Simulation summary

Calculations on WO3 (P4/nmm) with DFT (LDA) (remark: without LO-TO splitting) yield a highest optical phonon frequency at Γ of 1062 1/cm.

With DFT-PBE, we obtain for Co2NiSi6 (P-3m1) (-1.2% biaxial strain in the (11-20) plane) a lattice parameter along the a axis of 3.766 Å, a lattice parameter c of 9.237 Å, a volumetric mass density of 4.997 g/cm^3, an average nearest-neighbor distance of 2.286 Å, a shortest Si–neighbor distance in the first coordination shell of 2.266 Å and a distance from Si to its farthest first-shell neighbor of 2.685 Å.

With optB88-vdW, we obtain for AlBN2 (Amm2) (P = 3 GPa) (remark: doubtful) an average electron effective mass of 0.68 m₀.

Calculations on α-cristobalite GeO2 (P4_12_12) ((001)-plane biaxial strain: -1%) with MACE-MPA-0 (machine-learned potential) yield a strain energy per atom of 0.494 meV per atom and an avg. in-plane stress (+ = tension) of -0.502 GPa.

Calculations on Co3Rh3ScP4 (P-6m2) with DFT-PBE yield a lattice parameter along the a axis of 6.849 Å and a lattice parameter c of 3.478 Å.

Calculations on Pb2ScSbO6 (P4/mmm) (uniaxial strain ∥ [110]: -1%) with DFT-PBEsol yield an average electron effective mass of 0.28 m₀.

With r²SCAN+D3(BJ), we obtain for Al4ZnCdO8 (Cm) (shear strain of +3.38% between the [010] and [100] directions) a calculated band-gap energy of 2.53 eV.

With DFT (LDA), we obtain for Ti2CaBaO6 (P4/mmm) ((110)-plane biaxial strain: -2.4%) a strain component in the direction normal to (110) of 1.610 %.

With DFT-PBE, we obtain for ErNbO4 (I-4m2) a formation energy per atom of -3.00 eV atom⁻¹.

Calculations on GeZrCSn (Pmm2) with DFT-PBEsol yield a calculated band-gap energy of 0.00 eV.

In experiments on MgTa2O6 (P42/mnm), a = 4.719, c = 9.2 Å (tri-rutile, powder, diffraction). Calculations on MgTa2O6 (P42/mnm) with DFT-PBEsol yield a lattice parameter along the a axis of 4.733 Å, a lattice parameter c of 9.187 Å, a volumetric mass density of 7.780 g/cm^3 and an average nearest-neighbor distance of 1.992 Å.

With DFT-PBEsol, we obtain for VTa3O10 (Pm) (remark: doubtful) an average electron effective mass of 2.42 m₀.

With DFT (r2SCAN), we obtain for VWTiC2 (R3m) ((0001)-plane biaxial strain: +1.2%) a strain component in the direction normal to (0001) of -0.766 %.

Calculations on AgCu2Al2 (R3m) with PET-OMat-S (machine-learned potential) yield a lowest optical phonon frequency at Γ (imaginary shown as negative) of 64.30 1/cm.

With DFT-PBE, we obtain for Zr2Hf5N7 (C2/m) ((010)-plane biaxial strain: +2%) a distance from Hf to its farthest first-shell neighbor of 2.346 Å and a strain component in the direction normal to (010) of -1.337 %.

Calculations on Co9MoTa2 (R-3m) (uniaxial strain ∥ [0001]: +1.6%) with DFT-PBEsol yield a lattice parameter along the a axis of 5.045 Å, a lattice parameter c of 18.71 Å, a volumetric mass density of 11.93 g/cm^3, an average nearest-neighbor distance of 2.456 Å, a shortest Mo–neighbor distance in the first coordination shell of 2.523 Å and a distance from Mo to its farthest first-shell neighbor of 2.545 Å.